Computed values

According to r²SCAN+rVV10, potassium pentasulfide (K$_{2}$S$_{5}$) [P2$_{1}$2$_{1}$2$_{1}$] has a calculated band-gap energy of 1.92 eV.

At the r²SCAN+D4 level, Ta$_{2}$O$_{3}$(C$_{2}$O$_{4}$)$_{2}$ [Cmmm] shows a V/N of 14.4 Å3/atom.

According to HSE06, CaZnPF [P4/nmm] has a magnetic moment of 0.00 μB/atom.

At the r²SCAN+rVV10 level, NaPb$_{2}$SbS$_{4}$ [Cm] shows a magnetic moment of 0.00 μB/atom.

According to r2SCAN, Zr3Pb [I4/mmm] has a D$_{calc}$ of 8.63 g/cm^3, an E$_{coh}$ of 5.18 eV atom⁻¹ and a DOS(E$_{F}$) of 0.879 per eV per atom.

At the r²SCAN, for the best-conducting or the mean polarisation level, LuPt$_{2}$ [Imma] shows a lowest plasmon energy (best-conducting or mean polarization) of 13.50 eV.

According to r2SCAN, NaMgPd$_{2}$ [P4/mmm] has a formation energy per atom of -0.40 eV atom⁻¹.

At the HSE06 level, LiSiBO$_{4}$ [I$\bar{4}$] shows a calculated band-gap energy of 8.64 eV.

At the r2SCAN level, rhodium ditelluride (RhTe$_{2}$) [Pnma] shows a magnetic moment of 0.00 μB/atom.

At the LDA level, SrAg$_{4}$Sb$_{2}$ [R$\bar{3}$m] (compare: mixture) shows a DFT-LDA atomic volume of 21.58 Å3/atom and an E$_{f}$ (LDA) of -0.319 eV atom⁻¹. Experiment gives it a volume of 23.19 Å³/atom (295 K, diffraction).

At the r²SCAN+rVV10 level, BaTiS3 [P63mc] shows a magnetic moment of 0.00 μB/atom.

According to r²SCAN+rVV10, KPbClF2 [Cmcm] has a D$_{calc}$ of 5.13 g/cm^3 and an E$_{coh}$ of 3.89 eV atom⁻¹.

At the r²SCAN+rVV10 level, Y$_{8}$Ru$_{4}$N$_{3}$ [P4mm] shows a formation energy per atom of -0.86 eV atom⁻¹.

At the r2SCAN level, Ni$_{3}$InH [Pm$\bar{3}$m] shows a V/N of 10.4 Å3/atom.

At the r²SCAN+rVV10 level, Ag$_{2}$ZnTeI$_{2}$ [P6$_{3}$mc] shows an effective hole mass m$_{h}$* along the direction of largest mass of 1.32 m0, a VB1–VB2 splitting at the VBM of 0.00 eV, a minimum energy separation to the next conduction band for states near the CBM of 0.28 eV, a minimum splitting between the top two valence bands near the VBM of 0.00 eV, an abs(E$_{c}$↑ − E$_{c}$↓) of 0.00 eV and a magnitude of the exchange splitting of the valence band edge of 0.00 eV.

At the r2SCAN level, ZrNiAl-type YPdAl shows a formation energy per atom of -0.90 eV atom⁻¹.